{"formula": "Si2C3", "sg": "I-4m2", "xc": "GGA-PBEsol", "hole conductivity effective mass (directional harmonic mean) [m_0]": 0.572}
{"formula": "Hf3ZrO8", "sg": "P-42m", "xc": "HSE06@PBE", "calculated energy band gap [eV]": 6.4}
{"formula": "monoclinic Sc2O3", "sg": "C2/m", "xc": "GGA-PBE", "V/N [A^3/atom]": 13, "experiment": "Sc2O3 (Ia-3): volume = 11.92 Å³/atom (diffraction)"}
{"formula": "monoclinic Cs2FeGaS4", "sg": "C2", "case": "+3% biaxial strain in the (001) plane", "xc": "DFT-LDA", "calculated energy band gap [eV]": 0.5}
{"formula": "tetragonal Ge", "sg": "I4/mmm", "xc": "GFN1-xTB (tight binding)", "B_0 [GPa]": 66, "experiment": "Ge (phase not stated): bulk modulus = 77 GPa (powder, from equation-of-state fit, energy-dispersive X-ray diffraction)"}
{"formula": "rhombohedral Zr4HfO10", "sg": "R-3m", "case": "-1% biaxial strain in the (0001) plane", "xc": "HSEsol", "calculated energy band gap [eV]": 5.0}
{"formula": "orthorhombic GeSiO4", "sg": "Imm2", "xc": "DFT-LDA", "remark": "doubtful: it includes the strain energy of another functional's geometry", "E_f [eV per atom]": -2.5}
{"formula": "monoclinic BaMgBi2Sb2", "sg": "Cm", "xc": "GGA-PBE", "⟨d_NN⟩ (Mg site, 10-fold coordination) [Å]": 3.405}
{"formula": "rhombohedral ZnGeN2", "sg": "R-3m", "xc": "GGA-PBE", "lowest optical phonon frequency at Γ (imaginary shown as negative) [cm⁻¹]": 74.95}
{"formula": "orthorhombic TaMo", "sg": "Cmmm", "xc": "r²SCAN", "density of electronic states g(E) within roughly 0.2 eV on either side of the Fermi level [states/eV per atom]": 0.691, "mean magnitude of the group velocity on the Fermi surface [10⁵ m/s]": 6.781}
{"formula": "B3N2P", "sg": "Cm", "case": "-2.4% uniaxial strain along [010]", "xc": "GGA-PBEsol", "calculated energy band gap [eV]": 0.5}
{"formula": "TaS2", "sg": "R-3m", "xc": "PBE+D3(BJ)", "crystallographic density D_x [g/cm³]": 7.129, "⟨d_NN⟩ [Å]": 2.466, "a [Å]": 3.329, "unit-cell edge length c [Å]": 17.85, "shortest interatomic distance involving Ta [Å]": 2.466, "experiment": "TaS2 (hexagonal, P63/mmc): density = 6.86 g/cm³"}
{"formula": "hexagonal Fe3SSe2", "sg": "P-6m2", "case": "-1.6% uniaxial strain along [1-100]", "xc": "GGA-PBE", "a [Å]": 3.670, "unit-cell edge length c [Å]": 15.38, "crystallographic density D_x [g/cm³]": 6.564, "⟨d_NN⟩ [Å]": 2.409, "d_min(S–first shell) [Å]": 2.368, "longest S–X distance (X = first-shell neighbor) [Å]": 2.484}
{"formula": "trigonal MgZnO2", "sg": "P3m1", "xc": "DFT-LDA", "Voigt–Reuss–Hill shear modulus [GPa]": 44.74, "Young's modulus (Voigt–Reuss–Hill average) [GPa]": 121.8, "elastic tensor component C11 [GPa]": 217.2, "elastic tensor component C12 [GPa]": 127.3, "elastic tensor component C13 [GPa]": 111.3}
{"formula": "monoclinic La2Cu2ZnSn", "sg": "Pc", "xc": "PET-OMat-S (machine-learned potential)", "lowest optical phonon frequency at Γ (imaginary shown as negative) [cm⁻¹]": 33.03}
{"formula": "trigonal In3AlP3As", "sg": "P3m1", "case": "+0.75% uniaxial strain along [0001]", "xc": "DFT-LDA", "m_e* [m_0]": 0.04}